Computed values

formula  symmetry  case  method  remark  result  measured
RbAuICl  R3m, no. 160  -  DFT-r2SCAN  -  static k value 4  -
Ag2CdSe4  I41/a  at 4 GPa  r2SCAN+rVV10  doubtful: the cell's symmetry or starting geometry may have kept it from a lower structure  calculated energy band gap 0.0 eV  -
GaAl$_{2}$SbP$_{2}$  Cm, no. 8  -  PET-MAD-S 1.6 (machine-learned potential)  -  lowest zone-center optical phonon frequency (negative if imaginary) 81.35 cm⁻¹  -
Cd$_{3}$ZnSe$_{3}$Te  Cm, no. 8  +0.75% uniaxial strain along [100]  DFT-HSE06  -  lattice parameter a 16.19 Å; lattice constant b 4.321 Å; lattice parameter c 7.533 Å; crystal density 5.485 g/cm3; average nearest-neighbor distance ⟨d$_{NN}$⟩ 2.600 Å; shortest Te nearest-neighbour distance 2.649 Å  -
Cd2GaAl  C2/m  -  DFT-PBEsol  -  lowest zone-center optical phonon frequency (negative if imaginary) 34.88 cm⁻¹  -
WMoS$_{3}$Se  P3m1, no. 156  +2.4% uniaxial strain along [0001]  HSE06+D3(BJ)  -  calculated energy band gap 1.2 eV  -
MgZn$_{4}$Se$_{3}$Te$_{2}$  Cm, no. 8  +2% biaxial strain in the (001) plane, other dimensions held  PET-MAD-S 1.6 (machine-learned potential)  -  ΔE vs. the undeformed cell 7.050 meV atom⁻¹; average in-plane stress (σ$_{xx}$ + σ$_{yy}$)/2 (tensile > 0) 2.124 GPa  -
Zr6WPt  I4/mmm  on the lattice of Nb6WPt  DFT-r2SCAN  without LO-TO splitting  highest optical phonon frequency at Γ 245 cm⁻¹  -
ZrSSe  P3m1, no. 156  +3% biaxial strain in the (0001) plane  HSE06+D3(BJ)  -  calculated energy band gap 1.5 eV  unstrained ZrSSe (alloy, P-3m1): band gap = 1.32 eV (optical absorption)
LaIr  R$\bar{3}$m, no. 166  on the lattice of LaCo  MS-PBEl  -  density of states N(E) averaged over approximately E$_{F}$ ± 0.2 eV 0.757 states/eV per atom; avg. Fermi velocity v$_{F}$ 3.584 10⁵ m/s  -
CdZn$_{3}$S$_{3}$Se  Pmm2, no. 25  -  DFT-r2SCAN  -  lowest zone-center optical phonon frequency (negative if imaginary) 55.24 cm⁻¹; average high-frequency dielectric constant 5.714; mean long-wavelength refractive index 2.390  -
Ta$_{2}$Co$_{3}$Ru$_{3}$  Fmmm, no. 69  -  SevenNet-0 (machine-learned potential)  -  polycrystalline transverse sound velocity 2.030 km s⁻¹; Debye temperature from elastic constants 286.5 K  -
Y$_{2}$Ir$_{3}$Cu  R$\bar{3}$m, no. 166  -  DFT-PBEsol  without LO-TO splitting  highest optical phonon frequency at Γ 275 cm⁻¹  -
Cd$_{5}$S$_{2}$Se$_{3}$  R3m, no. 160  +1% biaxial strain in the (0001) plane, other dimensions held  PET-OMat-S (machine-learned potential)  without LO-TO splitting  highest optical phonon frequency at Γ 267 cm⁻¹  -
CaRh$_{2}$C$_{2}$  Fddd, no. 70  -  r2SCAN+SOC  -  enthalpy of formation 0.0 eV/atom  -
Mg$_{2}$GeO$_{4}$  I$\bar{4}$2m, no. 121  -  MACE-MPA-0 (machine-learned potential)  -  V/N 14 A^3/atom  Mg2GeO4 (Fd-3m): volume = 10.01 Å³/atom (diffraction)
MgAg$_{2}$Cu  I4/mmm, no. 139  +2.4% biaxial strain in the (110) plane  DFT-PBEsol  doubtful  ΔE vs. the undeformed cell 8.560 meV atom⁻¹  -
CoPt$_{2}$Ni  P4/mmm, no. 123  -  DFT-PBEsol  -  net magnetization 0.9 Bohr magnetons per atom  -
Cd$_{3}$HgSb$_{4}$As$_{2}$P$_{2}$  Cm, no. 8  -  AM05  -  V/N 24 A^3/atom  -
Pd$_{3}$Bi  Pmmn, no. 59  -  DFT-PBEsol  -  enthalpy of formation -0.3 eV/atom  -
In$_{3}$Al$_{2}$P$_{3}$Sb$_{2}$  R3m, no. 160  -  optPBE-vdW  -  calculated energy band gap 0.0 eV  -
CH$_{4}$  C2/c, no. 15  -  HSE06+D3  -  calculated energy band gap 9.3 eV  -
Sr$_{4}$SbTe$_{2}$Cl  I4/mmm, no. 139  -  GLLB-SC  doubtful  electron effective mass m* 0.41 m_0  -
ScIn$_{2}$AlN$_{4}$  Amm2, no. 38  -  DFT-PBEsol  doubtful  harmonic average of the effective mass of holes over crystal directions 1.179 m_0  -
Sc$_{3}$As$_{2}$S  Immm, no. 71  -2% biaxial strain in the (100) plane  PET-MAD-S 1.6 (machine-learned potential)  -  lowest zone-center optical phonon frequency (negative if imaginary) 108.8 cm⁻¹  -
Rb$_{2}$MgSiS$_{4}$  I$\bar{4}$2m, no. 121  -  DFT-HSE06  -  calculated energy band gap 4.6 eV  -
AlInTeS$_{5}$  P1, no. 1  on the lattice of InGaTeS5  PET-MAD-S 1.6 (machine-learned potential)  without LO-TO splitting  highest optical phonon frequency at Γ 481 cm⁻¹  -
HfNAt  Pmmn  -  DD-PBE0  -  calculated energy band gap 2.1 eV  -
AuAs  P$\bar{3}$m1, no. 164  -  DFT-PBEsol  -  density of states N(E) averaged over approximately E$_{F}$ ± 0.2 eV 0.381 states/eV per atom; direction-averaged Drude plasma frequency 6.228 eV; intraband plasma frequency ω$_{p}$ (E ∥ ab) 6.770 eV; ħω_p,c 4.968 eV; direction-averaged resistivity scaling figure of merit (ρ$_{0λ}$) 12.07 10⁻¹⁶ Ω m²; ab-plane ρ × λ 10.30 10⁻¹⁶ Ω m²  -
PdAgO2  Pmmm  +2% biaxial strain in the (001) plane, other dimensions held  BEEF-vdW  without LO-TO splitting  highest optical phonon frequency at Γ 485 cm⁻¹  -
Rb$_{2}$PdClF$_{2}$Br  Amm2, no. 38  -  DFT (LDA)  doubtful: it includes the strain energy of another functional's geometry  enthalpy of formation -1.9 eV/atom  -
MoCu$_{3}$  Pm$\bar{3}$m, no. 221  on the lattice of MoZn3  DFT-HSE06  -  density of states N(E) averaged over approximately E$_{F}$ ± 0.2 eV 0.474 states/eV per atom; spin polarisation near the Fermi level -86.03 %; max. atomic spin moment m$_{s}$ 2.287 μB  -